Simulation summary

Compound	Symmetry	System	measured	Method	Result
LaBiSe	P4/nmm	(110) surface	-	r2SCAN+rVV10	work function 3.59 eV
NaCl-type rubidium iodide	-	-	band gap 6.1 eV (rocksalt)	hybrid DFT (HSE06)	calculated least direct gap 4.93 eV
LiTiSiO4	P4122	-	-	hybrid DFT (HSE06)	net moment 0.00 μB/atom
Nb2CoOsSn2	I-42d	-	-	DFT (r2SCAN)	shear modulus 64 GPa; Young's modulus 169 GPa
CsGaTeS	Cc	-	-	DFT (r2SCAN)	bulk modulus 13 GPa
Ti4O5	I4/m	-	-	DFT (r2SCAN)	density 5.00 g/cm³; cohesive energy 6.61 eV/atom; states at Fermi level 0.391 per eV per atom
Ba3Ag2Sc2O5Te2	I4/mmm	-	-	DFT (r2SCAN)	shear modulus 41 GPa; Young's modulus 105 GPa
Y7As3Se6	P-31m	-	-	r2SCANh	calculated band gap 1.14 eV
Cu3AsTe4	I-42m	-	-	DFT (r2SCAN)	shear modulus 22 GPa; Young's modulus 58 GPa
Li4Ag5CuCd4In10S24	P-4	-	-	r2SCAN+rVV10	bulk modulus 54 GPa
RhPt2Si6	Immm	-	-	DFT (r2SCAN)	shear modulus 33 GPa; Young's modulus 93 GPa
BSe	R-3m	-	-	hybrid DFT (HSE06)	volume 18.5 Å³/atom
ZrIn26	I4/mmm	-	-	DFT (PBEsol)	energy of formation 0.00 eV/atom
CdIn6SnTe8Se4	P1	-	-	hybrid DFT (HSE06)	calculated band gap 1.10 eV
Pb5Ta4O15	P-3c1	-	-	DFT (r2SCAN)	net moment 0.00 μB/atom
Sr4Zn2Ta2O11	Cm	-	-	DFT (r2SCAN)	density 6.60 g/cm³; energy above competing phases 65 meV/atom; cohesive energy 5.88 eV/atom
CaBi2O5	Pbca	-	-	DFT (r2SCAN)	density 7.27 g/cm³; energy above competing phases 8 meV/atom; cohesive energy 4.28 eV/atom
SrAl2ThO6	P4/nbm	-	-	DFT (r2SCAN)	energy of formation -3.56 eV/atom
Sn2GeO6	P21/c	-	-	r2SCAN+rVV10	net moment 0.00 μB/atom
SrLaSc3RuSn2	Pnma	-	-	DFT (r2SCAN)	net moment 0.00 μB/atom
lithium metagallate	P-3m1	-	-	r2SCAN+rVV10	bulk modulus 134 GPa
sodium wolframate	C2/c	-	-	DFT (r2SCAN)	bulk modulus 33 GPa
K4CdAs2	R-3m	-	-	r2SCAN+rVV10	shear modulus 8 GPa; Young's modulus 21 GPa
ZrTe2O8	C2/c	-	-	hybrid DFT (HSE06)	calculated band gap 4.37 eV
Ni3GaSb	P-6m2	-	-	DFT (r2SCAN)	bulk modulus 159 GPa
Li4Ni9O11	R-3m	-	-	r2SCAN+U+rVV10	shear modulus 88 GPa; Young's modulus 218 GPa
Ca7AgMg16F48	C2/m	-	-	r2SCAN0	calculated band gap 3.98 eV
Pt7RhO15F	R3	-	-	B3LYP	volume 10.2 Å³/atom
Mg2GeO4	P4122	neutral O vacancy, O-rich	-	r2SCANh	defect formation energy 5.91 eV
aluminum orthotantalate	P2/c	-	AlTaO4 (alumotantite, Pbcn): density 7.47 g/cm³	DFT (r2SCAN)	density 7.50 g/cm³; energy above competing phases 9 meV/atom; cohesive energy 7.00 eV/atom
SrIr2BeB	I4mm	-	-	DFT (r2SCAN)	volume 17.2 Å³/atom
MgAl2Te4	Pna21	-	-	the study of doping limits (r2SCAN+rVV10, against HSE06's band edges)	p-type doping limit above the valence-band top 0.67 eV; n-type doping limit below the conduction-band bottom 0.61 eV; lower doping limit 0.61 eV